DFT results

compound; space group; case; experiment; functional; remark; result
CoGe₄NiPd₂; Pm; -; -; MACE-MPA-0 (machine-learned potential); -; K0 125 GPa
Bi₂Ge₃Te₆; R3m; biaxial ε∥ = +0.5%, (0001) plane; unstrained Bi2Ge3Te6 (R3m): volume = 28.37 Å³/atom (diffraction); r2SCAN+rVV10; -; average volume per atom 30.7 Å³ per atom
Al₂LaO₆Sc; P3̄m1; biaxial ε∥ = +0.5%, (101̄0) plane; -; r²SCAN; -; average volume per atom 11.9 Å³ per atom
LiCuMn4S8; F-43m; -; -; GGA-PBE; -; "ρ_calc 3.870 g/cm3; avg. NN distance rNN 2.311 Å; a 9.790 Å; mean distance between the manganese site and the 6 closest atoms 2.347 Å"
fluorite-type CoSi2; Fm-3m; +2.4% uniaxial strain along [111], other dimensions held; -; LDA; without LO-TO splitting; ω_max(Γ) 336 cm⁻¹
Co₃Fe; P4/mmm; cell parameters taken from Pt₃Fe; -; r²SCAN; -; "density of electronic states g(E) within roughly 0.4 eV on either side of the Fermi level 1.059 states/eV per atom; spin polarization near the Fermi level -38.22 %; maximum site-projected spin moment 3.332 μ_B"
Pb2ZrTiO6; P4mm; -; -; RPBE; -; average volume per atom 15.0 Å³ per atom
ordered W₀.₅Mo₀.₅Ge₀.₅Si₁.₅; P4mm; biaxial ε∥ = +1%, (001) plane; -; LDA; -; "density of electronic states g(E) within roughly 0.2 eV on either side of the Fermi level 0.113 states/eV per atom; strain energy Es 4.130 meV/atom; mean in-plane normal stress in the tension-positive convention 4.874 GPa"
Pb₅S₃Se₃Sn; Cm; -; -; GGA-PBEsol; -; "minimum first-shell distance around Pb 2.927 Å; longest Pb bond length in the first coordination shell 3.048 Å"
ScInGa2O6; R3; -2.4% uniaxial strain along [1-100]; -; GGA-PBEsol; doubtful; mh* (harmonic average over directions) 1.868 m_e
spinel GeMg₂O₄; -; biaxial ε∥ = +1%, (110) plane; unstrained GeMg2O4 (Fd-3m): volume = 10.01 Å³/atom (diffraction); rigid-ion Morse (force field); -; average volume per atom 10.5 Å³ per atom
Co₃Cu₃Sn₂; Pmm2; uniaxial strain ε = +1.2% along [100]; -; GGA-PBEsol; -; average volume per atom 13.0 Å³ per atom